First-principles data

Calculations on β-MoB2 in R-3m with PBEsol yield an average volume per atom of 9.0 Å³/atom. Measurements on MoB2 (P6/mmm) find a volume of 8.14 Å³/atom (diffraction).